- Na₆ScNb₃Si₆O₂₄ (space group P1): r²SCAN ΔH_f -2.9 eV atom⁻¹
- Sc₅Co₂Ir (space group I4/mcm): r²SCAN ΔH_f -0.4 eV atom⁻¹
- ordered Mg₀.₅Cd₀.₅O (space group R-3m): HSE06 theoretical energy band gap 2.9 eV
- PtGe₂ (space group Cmce): r²SCAN volume 17 Å³/atom; vs observed: PtGe2 (Pnnm): volume = 17.39 Å³/atom (diffraction)
- KCuO₂ (space group Cmcm): HSE06 bulk modulus K at the HSE06 level 39 GPa, shear modulus (HSE06) 20 GPa, Young's modulus E from the HSE06 hybrid functional 50 GPa
- antiperovskite Fe₃RhN(111) (space group Pm-3m): r²SCAN WF 5.2 eV
- Zr₃Te₂S₄ (space group P3m1): HSE06+D3 magnetization M 0.0 Bohr magnetons per atom
- Mg₁₂Zn₁₁GeSe₂₄ (space group Pm): HSEsol ΔH_f -1.1 eV atom⁻¹
- 4H-SiC: HSE06 theoretical energy band gap 3.1 eV; vs observed: band gap = 3.26 eV (4H polytype)
- Cs₈PbMg₃(SeO₄)₈·24H₂O (space group P-1): r²SCAN calculated density 3.08 g cm⁻³, energy above the convex hull of competing phases 4 meV per atom, cohesive energy (E_coh) 3.71 eV atom⁻¹
- BaAg₂BiSb(112) (space group P4/nmm), slab: large: r²SCAN DFT-r2SCAN adsorption energy of atomic sulfur -0.59 eV
- ordered Mg₀.₈Zn₀.₂O (space group C2/m): HSE06+D3 volume 9 Å³/atom
- BeP₂ (space group C2/c), Sb_P: the study of a defect (r²SCAN, against HSE06's band edges) defect formation energy at mid-gap under the most favorable growth conditions 0.63 eV
- PbTi₂O₆ (space group Pbcn): the RPA on the rivals' mixture (on r²SCAN's orbitals) RPA energy relative to competing phases 5 meV per atom
- Hf₆C₅ (space group C2/m): r²SCAN magnetization M 0.0 Bohr magnetons per atom
- VFe4 (space group Fmmm), (010) surface: r²SCAN WF 4.8 eV
- W2B3 (space group Imm2), (015) surface: r²SCAN surface energy per unit area 2.9 J m-2
- AcCoC2 (space group Amm2), (102) surface, no spin: r²SCAN surface energy per unit area 1.1 J m-2
- double perovskite Nd₂MgTiO₆(111): r²SCAN (remark: 4f levels left out) ionization potential (IP) 6.3 eV
- CuHg₂AlTe₄(102) (space group I-42m): r²SCAN surface energy per unit area 0.3 J m-2
- In₂HfS₃ (space group P2₁/m): r²SCAN+rVV10 ΔH_f -1.1 eV atom⁻¹
- Hg₈Pb (space group I4/mmm): r²SCAN+rVV10 magnetization M 0.0 Bohr magnetons per atom
- zircon-type NdCrO₄: r²SCAN+U calculated density 5.02 g cm⁻³, energy above the convex hull of competing phases -2 meV per atom
- Tl₂ZrTe₃ (space group P2₁/m): r²SCAN calculated density 7.13 g cm⁻³, energy above the convex hull of competing phases -10 meV per atom, cohesive energy (E_coh) 3.51 eV atom⁻¹
- Zr₅Ti₇O₂₄ (space group Pc): r²SCAN+rVV10 shear elastic modulus 78 GPa, modulus of elasticity 206 GPa
- LaPdI (space group P-3m1), (0001) surface: r²SCAN+rVV10 surface energy per unit area 0.1 J m-2
- GaTi₄N₃ (space group P6₃/mmc): r²SCAN magnetization M 0.0 Bohr magnetons per atom
- trigonal Ge₂Sb₂Te₅: r²SCAN+rVV10 volume 30 Å³/atom
- Pb₃ZrTi₂O₉ (space group Pmm2), neutral V_Pb, Pb-rich: r²SCAN E_form 4.2 eV
- Fe4RhGa2 (space group R-3m), (11-20) surface: the study of adsorption in BEEF-vdW (on RPBE's structures) standard deviation of the oxygen adsorption energy over the BEEF-vdW ensemble 0.20 eV
- Sc₂CoAl₄Ge₂ (space group I4/mmm): r²SCAN ΔH_f -0.6 eV atom⁻¹
- 1T-TaS2 (space group P-3m1): r²SCAN magnetization M 0.0 Bohr magnetons per atom